| crystal | space group | system | functional | remark | mean atomic volume [Å3/atom] | measured |
|---|---|---|---|---|---|---|
| hexagonal scandium telluride (ScTe) | #187 | - | GGA-PBEsol | - | 24.5 | ScTe (P63/mmc): volume 24.71 Å³/atom (293 K, diffraction) |
| In2SnS | I-42d | - | N12 | - | 30.9 | - |
| tetragonal ordered LiI0.25Cl0.25Br0.5 | #82 | - | PET-OMat-S (machine-learned potential) | - | 26.1 | - |
| cubic intermetallic BaSrAuAg | #216 | - | r2SCAN meta-GGA | - | 30.7 | - |
| orthorhombic AgCNSe | #58 | - | r2SCAN meta-GGA | - | 22.3 | - |
| hexagonal intermetallic HfCuSn | #186 | - | PET-OMat-S (machine-learned potential) | - | 18.7 | - |
| tetragonal intermetallic TaNiGa | #107 | - | optPBE-vdW | - | 14.4 | - |
| tetragonal intermetallic LaCoSn5 | #123 | - | SCAN+rVV10 | - | 23.5 | - |
| La3C2 | P-3m1 | - | r2SCAN meta-GGA | - | 25.9 | - |
| rock-salt ZrN | - | ε_biax = +1.6% in the (110) plane | OFR2 | - | 12.2 | unstrained ZrN (Fm-3m): volume 11.99 Å³/atom (diffraction) |
| tetragonal Y4NS3 | #139 | - | PET-MAD-S 1.6 (machine-learned potential) | - | 19.7 | - |
| tetragonal magnesium lithium phosphide (MgLi4P2) | #136 | - | GGA-PBEsol | doubtful: two programs disagree under PBEsol | 14.6 | - |
| rhombohedral CrSiTe3 | #148 | uniaxially strained by +1.6% along [1-100] | rVV10 | - | 28.6 | - |
| cubic Sc4As3Se | #221 | - | GGA-PBEsol | - | 19.7 | - |
| trigonal intermetallic AgCu3Al2 | #156 | - | r2SCAN meta-GGA | - | 13.8 | - |
| hcp Pd | - | - | EAM (force field) | - | 14.8 | Pd (Fm-3m): volume 14.75 Å³/atom (diffraction) |
| tetragonal Ga2ZnSiP4 | #121 | - | r²SCAN+SOC | - | 19.6 | - |
| trigonal Hf2GeN4 | #164 | - | SevenNet-0 (machine-learned potential) | - | 13.6 | - |
| trigonal Ge2Si | #156 | - | MS0 | - | 21.6 | - |
| cubic scandium gallium nitride (Sc3GaN) | #221 | - | SevenNet-0 (machine-learned potential) | - | 17.2 | - |
| monoclinic calcium phosphide (CaP4) | #14 | - | PET-OMAD-S (machine-learned potential) | - | 22.4 | - |
| rhombohedral intermetallic Mg3Sc2 | #166 | - | SevenNet-l3i5 (machine-learned potential) | - | 23.8 | - |
| tetragonal intermetallic BaNa2La | #123 | - | MS1 | - | 43.4 | - |
| orthorhombic intermetallic VRh | #65 | - | WC | - | 13.3 | VRh (P4/mmm): volume 13.58 Å³/atom (diffraction) |
| Heusler SnPd2Ti | - | - | WC | - | 16.3 | - |
| cubic Li6NO5I | #216 | - | vdW-DF2 | - | 11.4 | - |
| rhombohedral Cu3AsSe3S | #160 | - | HSE12 | - | 20.7 | - |
| tetragonal ordered Hf0.5Zr0.5GeO4 | #82 | - | DFT-LDA | - | 10.1 | - |
| Nb2CuRh | C2/m | - | PET-OMat-S (machine-learned potential) | - | 15.5 | - |
| triclinic zirconium tin selenide (ZrSnSe4) | #2 | - | HSE06+D3(BJ) | - | 24.5 | - |
| tetragonal intermetallic CoGa2 | #123 | - | r²SCAN+rVV10 | - | 14.5 | - |
| hexagonal intermetallic V3Zn4 | #191 | - | vdW-DF-cx | - | 14.0 | - |